formula	space group	theory	result	experiment
IrSi3	P63mc	optB88-vdW	lattice constant a 4.799 angstrom; c lattice constant 6.470 angstrom	a = 4.354, c = 6.628 Å (hexagonal)
hexagonal InGaO3	-	DFT-r2SCAN	lattice constant a 3.321 angstrom; c lattice constant 12.045 angstrom	a = 3.31, c = 12.039 Å (database record of J. Inorg. Nucl. Chem. 30)
NdPO4	P21/c	SCAN	lattice constant a 6.393 angstrom; lattice constant b 6.966 angstrom; c lattice constant 8.131 angstrom; lattice parameter β 126.24 °	b = 6.956 Å (powder X-ray diffraction, on the paper's own axes)
Fe2B2O5	P-1	PBE+U	lattice constant a 3.333 angstrom; lattice constant b 6.182 angstrom; c lattice constant 9.511 angstrom; interaxial angle alpha 104.19 °; lattice parameter β 91.51 °; unit-cell parameter γ 91.61 °	a = 3.231, b = 6.157, c = 9.355 Å (single crystal, single-crystal diffraction, on the paper's own axes)
Lu5In3	P63/mcm	HSEsol	lattice constant a 8.784 angstrom; c lattice constant 6.357 angstrom	-
A15 V3Ge	Pm-3n	PBE0	lattice constant a 4.736 angstrom	a = 4.759 Å (β-W type)
VOCl	Pmmn	DFT-r2SCAN	lattice constant a 3.311 angstrom; lattice constant b 3.765 angstrom; c lattice constant 8.284 angstrom	a = 3.77, b = 3.297, c = 7.907 Å (orthorhombic Pmmn, paramagnetic, 150 K, neutron powder diffraction, on the paper's own axes)
Sr	Fm-3m	RPBE	lattice constant a 6.156 angstrom	a = 6.05 Å (fcc)
Nd2Ti2O7	P21	DFT-PBE	lattice constant a 7.693 angstrom; lattice constant b 5.527 angstrom; c lattice constant 13.299 angstrom; lattice parameter β 98.42 °	a = 7.67, b = 5.46, c = 12.99 Å (on the paper's own axes)
YNi2B2C	I4/mmm	r2SCAN+D4	lattice constant a 3.508 angstrom; c lattice constant 10.374 angstrom	a = 3.533 Å (diffraction)
Cs2AgBiBr6	Fm-3m	DFT-PBEsol	lattice constant a 11.183 angstrom	a = 11.27 Å (cubic double perovskite, single crystal, single-crystal X-ray diffraction)
YAu2	I4/mmm	r2SCAN+rVV10	lattice constant a 3.702 angstrom; c lattice constant 8.987 angstrom	a = 3.691, c = 8.959 Å (MoSi2 type)
ThSi2	P6/mmm	DFT-PBEsol	lattice constant a 4.095 angstrom	a = 4.136, c = 4.126 Å (hexagonal)
C15 LuRh2	-	HSE06+D3	lattice constant a 7.305 angstrom	a = 7.412 Å (C15 Cu2Mg type)
benitoite-type BaTiSi3O9	-	r2SCANh	lattice constant a 6.638 angstrom; c lattice constant 9.770 angstrom	a = 6.64, c = 9.795 Å (benitoite)
monoclinic HfO2	P21/c	revTPSS	lattice constant a 5.099 angstrom; lattice constant b 5.217 angstrom; c lattice constant 5.264 angstrom; lattice parameter β 99.28 °	a = 5.117, b = 5.175, c = 5.291 Å (on the paper's own axes)
Co2SiO4	Pnma	AM05	lattice constant a 9.960 angstrom; lattice constant b 5.815 angstrom; c lattice constant 4.841 angstrom	a = 10.284 Å (powder XRD with Si standard, on the paper's own axes)
NaCrSi2O6	C2/c	vdW-DF2	lattice constant a 9.805 angstrom; lattice constant b 8.862 angstrom; c lattice constant 5.382 angstrom; lattice parameter β 107.80 °	a = 9.567, b = 8.695, c = 5.263 Å (10 K, neutron powder diffraction, on the paper's own axes)
C15 PrPt2	-	optB88-vdW	lattice constant a 7.837 angstrom	a = 7.711 Å (MgCu2 type)
Li3N	P6/mmm	r2SCAN+D4	lattice constant a 3.601 angstrom; c lattice constant 3.845 angstrom	a = 3.665, c = 3.889 Å
MAX-phase V2GeC	-	DFT-r2SCAN	lattice constant a 3.003 angstrom; c lattice constant 12.023 angstrom	a = 3.001, c = 12.25 Å (Cr2AlC type)
kieserite-type FeSO4·H2O	-	r2SCAN+D4	lattice constant a 6.990 angstrom; lattice constant b 7.569 angstrom; c lattice constant 7.551 angstrom; lattice parameter β 116.25 °	a = 7.086, b = 7.554, c = 7.78 Å (monoclinic kieserite type (alpha), single crystal, 293 K, C2/c setting, single-crystal XRD, on the paper's own axes)
CaAlSiN3	Cc	MS2	lattice constant a 9.841 angstrom; lattice constant b 5.647 angstrom; c lattice constant 5.032 angstrom; lattice parameter β 90.14 °	-
Ni2In-type MnPtGa	-	rev-vdW-DF2	lattice constant a 4.325 angstrom; c lattice constant 5.476 angstrom	a = 4.334, c = 5.583 Å (single crystal, 300 K, single-crystal X-ray diffraction)
chalcopyrite AgAlSe2	-	BEEF-vdW	lattice constant a 6.120 angstrom; c lattice constant 11.049 angstrom	a = 5.968 Å
half-Heusler TiPtSn	F-43m	r2SCAN+D3	lattice constant a 6.160 angstrom	a = 6.16 Å (diffraction)
Zr5Sn3	P63/mcm	DFT-PBEsol	lattice constant a 8.441 angstrom; c lattice constant 5.727 angstrom	a = 8.46, c = 5.78 Å (D8_8 type, single crystal, X-ray diffraction)
CaZn2	Imma	LAK	lattice constant a 4.599 angstrom; lattice constant b 7.396 angstrom; c lattice constant 7.611 angstrom	a = 4.591, b = 7.337, c = 7.667 Å (on the paper's own axes)
LiYbW2O8	P2/c	revPBE	lattice constant a 5.039 angstrom; lattice constant b 6.102 angstrom; c lattice constant 11.063 angstrom; lattice parameter β 114.78 °	-
Sr2(VO)3(SeO3)5	Pnma	r2SCAN+D3	lattice constant a 16.612 angstrom; lattice constant b 10.626 angstrom; c lattice constant 9.021 angstrom	a = 16.921, b = 10.644, c = 9.059 Å (293 K, diffraction, on the paper's own axes)
NaAlGe	P4/nmm	PBE+D3	lattice constant a 4.118 angstrom; c lattice constant 7.275 angstrom	a = 4.164, c = 7.427 Å (diffraction)
green phase BaHo2CuO5	-	revPBE	lattice constant a 12.272 angstrom; lattice constant b 5.717 angstrom; c lattice constant 7.281 angstrom	a = 12.182, b = 5.663, c = 7.134 Å (diffraction, on the paper's own axes)